PBEsol against the same mixture gives Ta3WC3 (R3m) (compare: mixture) an energy above the competing phase assemblage at the GGA-PBEsol level of 21 meV per atom.
r2SCAN gives RbTlF3 (Fm-3m) a heat of formation of -2.38 eV per atom.
r2SCAN gives LiMgRhSi (F-43m) a mass density of 4.96 g cm⁻³, an atomization energy per atom of 3.88 eV per atom and a total DOS at the Fermi energy of 0.40 per eV per atom.
r2SCAN predicts that NbVS2 (P21/m) (no spin) has a mass density of 5.84 g cm⁻³, an atomization energy per atom of 5.32 eV per atom and a total DOS at the Fermi energy of 0.73 per eV per atom.
PBE gives Li14In5 (R-3m) a cell volume per atom of 18.4 Å³ per atom.
r2SCAN gives SrZnSn (P63/mmc) a cell volume per atom of 28.4 Å³ per atom.
r2SCAN predicts that SrPa2O6 (P-31m) has a heat of formation of -3.69 eV per atom.
PBE predicts that TbRuB2 (Pnma) has a heat of formation of -0.58 eV per atom.
r2SCAN+U gives Rb2FeAuF6 (I4/m) a mass density of 5.04 g cm⁻³ and an energy above the convex hull of competing phases of 122 meV per atom.
PBEsol gives Cs2RbBiF6 (R3) a heat of formation of -2.64 eV per atom.
r2SCAN+U+rVV10 predicts that CrCl2·2H2O (C2/m) has a cell volume per atom of 12.5 Å³ per atom.
r2SCAN predicts that Ba2CuO3 (Immm) has a heat of formation of -2.15 eV per atom.
r2SCAN gives NbCoRhAl (F-43m) a net magnetic moment μ of 0.50 μB/atom.
r2SCAN predicts that Co2TiIn (Fm-3m) has a highest magnetic moment on any atom of 1.38 μB, a net magnetization of 0.00 T, a magnitude of the spin polarisation P at the Fermi energy of 0.0 % and a FM stabilisation energy against the most favourable competing order of -70 meV per magnetic atom.
r2SCAN+rVV10 gives Cd2GeSe4 (I-42m) a calculated direct band gap of 1.85 eV.
r2SCAN gives Li2Mn3N3 (Pmmn) a net magnetic moment μ of 0.00 μB/atom.
r2SCAN gives YAgO2 (P63/mmc) a cell volume per atom of 16.5 Å³ per atom.
r2SCAN+U+rVV10 gives Na3GdMn2O6 (P-1) a highest magnetic moment on any atom of 6.82 μB, a net magnetization of 0.00 T and a FM stabilisation energy against the most favourable competing order of -25 meV per magnetic atom.
r2SCAN gives Ti2SiC (P63/mmc) a mass density of 4.38 g cm⁻³, an energy above the convex hull of competing phases of 34 meV per atom, an atomization energy per atom of 6.27 eV per atom and a total DOS at the Fermi energy of 0.40 per eV per atom.
r2SCAN+U gives GeVF6 (R-3) a mass density of 4.03 g cm⁻³ and an energy above the convex hull of competing phases of -8 meV per atom.
r2SCAN predicts that UPt (Cmcm) (no spin) has a cell volume per atom of 20.8 Å³ per atom. Measurements on UPt (Cmcm) find a volume of 21.93 Å³/atom (diffraction).
r2SCANh predicts that NaMnAs (P4/nmm) has a calculated direct band gap of 1.93 eV and a mass density of 4.04 g cm⁻³. Experimentally, it has a density of 4.09 g/cm³ (Cu2Sb type, measured density).
r2SCAN+rVV10 gives KLu2AuO4 (P-6m2) a net magnetic moment μ of 0.00 μB/atom.
r2SCAN+rVV10 predicts that SrLa2Se4 (I-42d) has a calculated direct band gap of 2.25 eV.
r2SCAN predicts that CsPCl6 (R-3m) has a mass density of 2.71 g cm⁻³.
HSE06 predicts that SrYb2(PO4)2 (R-3m) has a calculated E_gap of 3.43 eV.
r2SCAN gives Zr4Sb2H (I4mm) a calculated E_gap of 0.00 eV.
r2SCAN+U gives K3CoO2(O2) (Pmma) a net magnetic moment μ of 0.50 μB/atom.
r2SCAN predicts that CeNi4Hg (F-43m) has a heat of formation of -0.30 eV per atom.
r2SCAN predicts that MnIrPt (P4mm) has a cell volume per atom of 14.4 Å³ per atom.
r2SCAN gives Ba2V3F12 (R3) a cell volume per atom of 15.6 Å³ per atom.
r2SCAN gives Hf(AsO4)Cl (P4/nmm) a net magnetic moment μ of 0.00 μB/atom.